Computed values

| Compound | Space group | Case | Theory | Result | measured |
|---|---|---|---|---|---|
| BaLaAgS$_{2}$Se | Cmcm | - | DFT-r2SCAN | formation energy per atom -1.91 eV/atom | - |
| LaYPS | R3m | - | DFT-PBEsol | ρ$_{0λ}$ averaged over transport directions 17.26 10⁻¹⁶ Ω m²; resistivity–mean free path product in the basal plane 17.80 10⁻¹⁶ Ω m²; ρ × λ parallel to the c axis 16.28 10⁻¹⁶ Ω m²; Voigt-Reuss-Hill Poisson ratio ν$_{VRH}$ 0.253; aggregate compressional wave velocity V$_{P}$ 5.552 km s⁻¹; transverse acoustic velocity v$_{T}$ in polycrystalline form 3.194 km s⁻¹ | - |
| 3R-WSe$_{2}$ | R3m | - | DFT-HSE06 | calculated min. direct gap 2.036 eV | WSe2 (P63/mmc): smallest direct gap = 1.62 eV (300 K, piezoreflectance) |
| 1T-HfS2 | P-3m1 | +0.75% biaxial strain in the (0001) plane | r2SCAN+D3(BJ) | min. optical phonon freq. at Γ (imag. as negative) 157.2 1/cm; directionally averaged lattice thermal conductivity κ$_{L}$ at 300 K 12.99 W m-1 K-1; in-plane (⊥ c) lattice thermal conductivity at 300 K 18.19 W m-1 K-1; κ$_{L}$,c(300 K) 2.604 W m-1 K-1; average lattice thermal conductivity of the isotopically pure crystal at 300 K 13.09 W m-1 K-1 | - |